Calculated properties

When In2AlSb3 [Imm2] is calculated with GGA-PBE, the theoretical lowest direct band-gap energy E_dir is 0.153 eV.

We ran GGA-PBE on ordered Hf₀.₅Zr₀.₅O₂ [No. 14] (+3% biaxial strain in the (001) plane) and found that its theoretical lowest direct band-gap energy E_dir is 3.544 eV.

We ran DFT-LDA on C7 Si1 [No. 215] (+1% biaxial strain in the (001) plane) and found that its theoretical lowest direct band-gap energy E_dir is 2.958 eV.

When LaN [P63mc] (on the lattice of AcN) is calculated with DFT-LDA, the theoretical lowest direct band-gap energy E_dir is 1.529 eV.

When ordered Zr₀.₂₅Hf₀.₅Ti₀.₂₅O₂ [No. 21] is calculated with GGA-PBEsol, the theoretical lowest direct band-gap energy E_dir is 2.936 eV.

We ran GGA-PBEsol on ordered Ga₀.₅Al₀.₅P₀.₂₅As₀.₇₅ [No. 115] (-1% biaxial strain in the (001) plane) and found that its theoretical lowest direct band-gap energy E_dir is 1.151 eV.

When Al3As2Sb [I-4m2] (-0.75% uniaxial strain along [001]) is calculated with AM05, the theoretical lowest direct band-gap energy E_dir is 1.161 eV.

When NaLiTaNbO6 [R3] (+2% biaxial strain in the (10-10) plane) is calculated with PBE0@PBE, the theoretical lowest direct band-gap energy E_dir is 5.700 eV.

When ordered Si₀.₅Ge₀.₂₅Sn₀.₂₅ [No. 25] is calculated with GGA-PBE (remark: doubtful: the gap is so narrow that the bands may be crossed or inverted), the theoretical lowest direct band-gap energy E_dir is 0.333 eV.

We ran GW (G₀W₀@LDA) on H (hydrogen) [No. 139] and found that its theoretical lowest direct band-gap energy E_dir is 15.22 eV. Measurements on H2 (solid, P63/mmc) find a band gap of 15.0 eV (solid molecular hydrogen).

We ran HSE06@PBE on As1 Cl1 Si1 [No. 46] (at 1 GPa) and found that its theoretical lowest direct band-gap energy E_dir is 1.643 eV.

We ran WC on a sheet of InGaS2 and found that its theoretical lowest direct band-gap energy E_dir is 2.130 eV.

We ran HSE06@PBE on Mg1 O3 Zn2 [No. 44] and found that its theoretical lowest direct band-gap energy E_dir is 3.377 eV. Measurements on Mg1 O3 Zn2 (alloy, P63mc) find a band gap of 3.99 eV (film, optical transmission).

When ordered Ge₁.₅SnSi₀.₅N₄ [No. 6] (+3% uniaxial strain along [100], other dimensions held) is calculated with HSE06@PBE, the theoretical lowest direct band-gap energy E_dir is 2.498 eV.

We ran r²SCAN on trigonal tellurium (remark: doubtful: it relaxed to a cell whose proportions differ from the given one's by over 8%) and found that its theoretical lowest direct band-gap energy E_dir is 0.594 eV. As measured, it has a band gap of 0.33 eV.

We ran PBE0@PBE on ZnSiN₂ (zinc silicon nitride) [No. 156] (+3.6% biaxial strain in the (0001) plane, other dimensions held) and found that its theoretical lowest direct band-gap energy E_dir is 2.499 eV.

When Be2 Cl1 In1 N2 [No. 187] is calculated with GGA-PBE, the theoretical lowest direct band-gap energy E_dir is 0.824 eV.

We ran GGA-PBE on NaBiS₂ (sodium bismuth sulfide) [No. 166] and found that its theoretical lowest direct band-gap energy E_dir is 1.618 eV. Experimentally, NaBiS2 (alloy, Fm-3m) has a band gap of 1.4 eV (nanostructure, optical absorption).

We ran HSE06@PBE on Ge2SeS [Pmc21] (-1.2% biaxial strain in the (001) plane) and found that its theoretical lowest direct band-gap energy E_dir is 1.525 eV. In the lab, unstrained Ge2SeS (alloy, Pnma) shows a smallest direct gap of 1.38 eV (polarised absorption and photoreflectance).

When ZrGeO₄ (zirconium germanate) [No. 119] (at 2 GPa) is calculated with HSE06@PBE, the theoretical lowest direct band-gap energy E_dir is 5.204 eV.

When Li16Sb2N8O [R-3] is calculated with PBE0@PBE, the theoretical lowest direct band-gap energy E_dir is 4.248 eV.

When Al1 B3 N4 [No. 25] is calculated with PBE0@PBE, the theoretical lowest direct band-gap energy E_dir is 5.413 eV.

When Al2BP3 [P3m1] (on the lattice of Ga2BP3) is calculated with DFT-LDA, the theoretical lowest direct band-gap energy E_dir is 1.349 eV.

When ordered Ga₀.₅Al₀.₅N [No. 160] (at 0.5 GPa) is calculated with HSE06@PBE, the theoretical lowest direct band-gap energy E_dir is 3.831 eV.